Calculated properties

[PET-MAD-S 1.6 (machine-learned potential)] C1 Si5 [I-4m2, #119], -1% axial strain in the [001] direction: atomic volume = 16.3 A^3/atom
[DFT-PBEsol] N2 Nb1 P1 Ta2 [Pm, #6]: atomic volume = 13.1 A^3/atom
[DFT-PBE] Hf1 Se4 Sn1 [Cmmm, #65]: atomic volume = 27.9 A^3/atom
[PBE+U] Ni1 O6 Si2 Sr1 [C2/c, #15]: atomic volume = 11.8 A^3/atom
[SevenNet-0 (machine-learned potential)] ScNi5 [P6/mmm], +1.2% biaxial strain in the (10-10) plane: atomic volume = 13.0 A^3/atom [experiment: unstrained ScNi5 (P6/mmm): volume = 12.34 Å³/atom (diffraction)]
[SevenNet-0 (machine-learned potential)] Fe1 Ni1 Pd1 Rh1 [Pmmm, #47] (remark: doubtful: it relaxed to a cell whose proportions differ from the given one's by over 8%): atomic volume = 13.3 A^3/atom
[rev-vdW-DF2] MoSSe [P63mc]: atomic volume = 19.5 A^3/atom
[DFT-r2SCAN] In1 Li1 O1 Te1 [Pmm2, #25], -0.75% isotropic strain within the (001) plane (remark: doubtful: it relaxed to a cell whose proportions differ from the given one's by over 8%): atomic volume = 21.1 A^3/atom
[vdW-DF-cx] ScVAs2I2 [Cm]: atomic volume = 28.3 A^3/atom
[CHGNet 0.3.0 (machine-learned potential)] Ni1 Pd1 Pt1 Ru3 [Pmm2, #25], +1% isotropic strain within the (001) plane: atomic volume = 14.2 A^3/atom
[DFT-r2SCAN] δ-molybdenum mononitride [P6_3mc, #186], +1.5% isotropic strain within the (0001) plane: atomic volume = 10.3 A^3/atom [experiment: unstrained MoN (P63mc): volume = 10.01 Å³/atom (diffraction)]
[DFT-PBE] Cd1 Fe2 Tb2 [P4/mbm, #127]: atomic volume = 20.9 A^3/atom